Computed values

Crystal, Symmetry, Case, Theory, Remark, Result, measured
TaV, P4/nmm, 2/2 superlattice, DFT (PBEsol), -, phonon contribution to the basal-plane electrical resistivity at 300 K 26.97 μΩ-cm; phonon resistivity ρph parallel to c at T = 300 K 30.52 μΩ-cm; dimensionless electron–phonon coupling λel-ph 1.281; mean free path le of conduction electrons at 300 K 1.809 nm, "Ta0.5V0.5 (alloy, Im-3m): electron–phonon coupling constant = 0.558 (by McMillan's formula, McMillan formula)"
ordered CaS₀.₂₅Se₀.₇₅, P4/mmm, -, r2SCAN meta-GGA, without LO-TO splitting, highest Γ-point phonon frequency 266 cm⁻¹, -
L12 ZrPt₃, -, -1.5% equibiaxial strain in (001), HSE06 hybrid DFT, -, lowest zone-centre optic mode frequency (negative when imaginary) 110.3 cm⁻¹, -
Ag2SiS3, Cc, -, r2SCAN meta-GGA, without LO-TO splitting, highest Γ-point phonon frequency 576 cm⁻¹, -